Ba2CuO2Cl in R-3m, no. 166 by DFT-PBEsol → unit cell dimension a 4.232 Å, cell parameter along the c axis 28.12 Å, ρ 4.633 g/cm³, average nearest-neighbour interatomic distance 2.290 Å, shortest center-to-vertex distance in the Cl coordination polyhedron 3.287 Å, longest center-to-vertex distance in the Cl coordination polyhedron 3.287 Å; vs lab value: a = 4.264, c = 28.57 Å (diffraction)
GdFe4Si2 in P42/mnm, no. 136 by PBE+U → cell volume per atom 14 Å³/atom
calcite-type GaBO3 in R-3c, no. 167, (0001) plane strained biaxially by +3%, remaining dimensions unchanged by DFT-PBE → average nearest-neighbour interatomic distance 1.536 Å, shortest center-to-vertex distance in the B coordination polyhedron 1.401 Å, longest center-to-vertex distance in the B coordination polyhedron 1.401 Å
AgCoSn in I4/mmm, no. 139 by PET-OMat-S (machine-learned potential) → VRH shear modulus G 26.55 GPa, VRH-averaged elastic modulus E 73.21 GPa, elastic constant C11 124.4 GPa, elastic constant C12 104.0 GPa, elastic constant C13 80.50 GPa, elastic constant C33 128.6 GPa